DFT results

rev-vdW-DF2 gives hexagonal YZnSn (space group P6<sub>3</sub>/mmc, No. 194) a volume of 22.9 Å³ per atom.

r2SCAN gives rhombohedral FeCo<sub>5</sub>Ga<sub>4</sub> (space group R-3m, No. 166) a volume of 11.6 Å³ per atom.

r2SCAN predicts that monoclinic Sc<sub>2</sub>SeS<sub>2</sub> (space group C2/m, No. 12) has a volume of 22.4 Å³ per atom.

When CuC2NH5I (C2/c) is measured, the volume is 12.16 Å³/atom (90 K, diffraction). HSE06+D3 gives CuC2NH5I (space group C2/c) a volume of 11.4 Å³ per atom.